Simulation summary

brannerite-type V$_2$ZnO$_6$, +1.5% biaxial strain in the (010) plane by r2SCAN meta-GGA → unit-cell parameter a 9.400 Å, cell length b 3.457 Å, cell parameter along the c axis 6.673 Å, theoretical density 4.349 g cm⁻³, average nearest-neighbor distance ⟨d$_{NN}$⟩ 1.746 Å, minimum first-shell coordination distance d$_{min}$ of O 1.674 Å [measured: V2ZnO6 (C2/m): a = 9.245, b = 3.528, c = 6.573 Å (powder XRD, on the paper's own axes); unstrained V2ZnO6 (C2): density = 4350 kg/m³]
WTa$_2$Hf$_3$N$_6$ (space group P3m1) by HSE06 hybrid DFT → calculated VBM–CBM gap 0.0 eV
Zn5Hg2Se7 (space group R3m) by PET-OMat-S (machine-learned potential) → elastic stiffness c44 20.07 GPa, ν$_{VRH}$ 0.309, longitudinal sound velocity v$_l$ (polycrystalline) 3.655 km/s, transverse elastic wave velocity in the polycrystal 1.923 km/s, θ$_D$ from elastic constants 217.3 K
BiPd$_4$InSb$_2$ (space group Cm), Cm order by HSE06 hybrid DFT (remark: doubtful: it includes the strain energy of another functional's geometry) → configurational energy (Imm2 ordering taken as zero) -7.679 meV/atom
TaSe$_2$ (space group Fmm2), -1% biaxial strain in the (010) plane by HSEsol+SOC → calculated VBM–CBM gap 0.0 eV [measured: unstrained TaSe2 (phase not stated): band gap = 0 eV (a metal, no gap)]
ZrTiAs2Se2 (space group C2/m) by PBEsol+DMFT → calculated VBM–CBM gap 0.0 eV
InCd$_2$LiSe$_4$ (space group I$\bar{4}$2m), -3% biaxial strain in the (001) plane by vdW-DF → average electron effective mass 0.14 mₑ
AlMn$_2$WB$_4$ (space group Pmmm) by HSE06 hybrid DFT → density of states N(E) averaged over approximately E$_F$ ± 0.2 eV 0.262 states/eV per atom, spin polarization near E$_F$ -45.87 %, maximum local spin moment 2.607 Bohr magnetons
InAl4P4Sb (space group R3m), +3% biaxial strain in the (0001) plane by DFT (PBEsol) → reciprocal of the direction-averaged inverse hole effective mass 0.270 mₑ, ΔE vs. the undeformed cell 18.97 meV/atom, average in-plane normal stress (+ tensile, − compressive) 4.239 GPa
PbCo$_2$Mn$_4$Si (space group P$\bar{4}$m2) by PET-OMat-S (machine-learned potential) (remark: doubtful: it relaxed to a cell whose proportions differ from the given one's by over 8%) → ΔH$_f$ 0.0 eV per atom
ordered TiBr$_{2.5}$Cl$_{0.5}$ (space group Amm2) by HSE06+D3 → calculated VBM–CBM gap 1.7 eV
rock-salt GaN (space group Fm-3m), +1.5% biaxial strain in the (110) plane, other dimensions held by PET-OMat-S (machine-learned potential) → ΔE vs. the undeformed cell 6.826 meV/atom, average in-plane normal stress (+ tensile, − compressive) 7.194 GPa
N (space group R$\bar{3}$c) by GW (G0W0 from r2SCAN) → calculated E$_g$ (direct) 13.63 eV [measured: N2 (Pa-3): optical gap = 8.5 eV (film, 6 K, VUV absorption)]
Mo2VTe6 (space group C2/m) by HSE06 hybrid DFT → maximum local spin moment 1.973 Bohr magnetons
Sc$_2$CaSiO$_6$ (space group Cc) by DFT (PBEsol) (remark: doubtful) → reciprocal of the direction-averaged inverse hole effective mass 2.750 mₑ
PdBa$_2$Se (space group R$\bar{3}$m) by r2SCAN meta-GGA → elastic stiffness c13 24.88 GPa, elastic stiffness c33 54.78 GPa, elastic stiffness c44 23.17 GPa, ν$_{VRH}$ 0.273, longitudinal sound velocity v$_l$ (polycrystalline) 3.308 km/s, transverse elastic wave velocity in the polycrystal 1.850 km/s
BeCd$_3$S$_2$Te$_2$ (space group Pm), +0.75% biaxial strain in the (001) plane by LC-ωPBE → calculated VBM–CBM gap 6.1 eV
Hf$_2$CSe MAX phase, +0.8% biaxial strain in the (0001) plane by SCAN → density of states N(E) averaged over approximately E$_F$ ± 0.2 eV 0.165 states/eV per atom, ΔE vs. the undeformed cell 2.148 meV/atom, average in-plane normal stress (+ tensile, − compressive) 2.763 GPa
AlGaBP$_3$ (space group Cm) by DFT (PBEsol) (remark: doubtful) → mean clamped-ion dielectric constant 10.19, isotropically averaged refractive index n(λ → ∞) 3.193
MoPbF$_6$ (space group R$\bar{3}$) by vdW-DF-C09 → density of states N(E) averaged over approximately E$_F$ ± 0.2 eV 0.925 states/eV per atom, spin polarization near E$_F$ 100 %, maximum local spin moment 1.548 Bohr magnetons
MgAg2SnS4 (space group P-42m) by SOGGA → volume per atom 23 Å³/atom
InAu$_6$O$_8$ (space group Fm$\bar{3}$m) by rSCAN → calculated VBM–CBM gap 0.0 eV
Ni$_7$Mo$_6$ (space group R$\bar{3}$m), +3% uniaxial strain along [1-100] by EAM (force field) → volume per atom 14 Å³/atom
tetragonal GaNaTe2 (space group No. 140) by r2SCAN meta-GGA → elastic stiffness c33 76.17 GPa, elastic stiffness c44 10.62 GPa, ν$_{VRH}$ 0.363
Ge$_7$C (space group P$\bar{4}$3m) by GFN1-xTB (tight binding) → volume per atom 21 Å³/atom
FeScC$_2$ (space group P4/nmm) by r2SCAN meta-GGA (remark: doubtful) → G$_{VRH}$ 96.03 GPa, Young's modulus (Voigt–Reuss–Hill average) 242.9 GPa, elastic stiffness c11 296.0 GPa, elastic stiffness c12 164.0 GPa, elastic stiffness c13 64.77 GPa, elastic stiffness c33 369.2 GPa
IrPd$_6$Fe (space group P4/mmm) by r2SCAN meta-GGA (remark: doubtful) → volume per atom 15 Å³/atom
ordered FeCo$_2$Si$_{1.5}$Ge$_{0.5}$ (space group Pmm2) by DFT (PBEsol) → volume per atom 12 Å³/atom
YTiNi (space group Pnma) by SevenNet-l3i5 (machine-learned potential) (remark: doubtful: it relaxed to a cell whose proportions differ from the given one's by over 8%) → ΔH$_f$ -0.3 eV per atom
Cu2CdSnTe4 (space group I-42m), +1.2% biaxial strain in the (110) plane by r2SCAN meta-GGA → out-of-plane strain normal to (110) -0.914 %
Na3ClI2 (space group Imm2) by DD-r2SCANH → calculated E$_g$ (direct) 6.430 eV
Al$_2$Fe$_3$Ge (space group P$\bar{3}$m1), on the lattice of Fe3Al2Si by DFT-LDA → calculated VBM–CBM gap 0.0 eV